Computed values

DFT (PBEsol) gives cubic barium titanium oxide in Pm3̄m (remark: without LO-TO splitting) a top zone-centre optical mode of 464 cm⁻¹. Measurements on BaTiO3 (P4mm) find a highest zone-centre phonon of 519 cm⁻¹ (polycrystal, Raman).

PW91 gives a two-dimensional crystal of Ba₃SnO₄ (-1% uniaxial strain along a shortest lattice vector) (remark: doubtful) an electron affinity of 2.57 eV.

AM05 predicts that spinel GeNi₂O₄ has a maximum site-projected spin moment of 1.523 Bohr magnetons. In the lab, it shows an ordered moment of 2.2 μB (cubic, for Ni, 4.2 K).

DFT-LDA gives rhombohedral RuCoNi₂Al₄ in R3̄m (+0.8% biaxial strain in the (0001) plane) a net magnetic moment μ of 0.00 μ_B/atom.